How well do first-principles methods describe Pb2MnV2O8(OH) (P21/m)?

Volume
- calculated, r2SCAN+U: 12.96 Å³/atom
- lab: 12.91 Å³/atom (293 K, diffraction)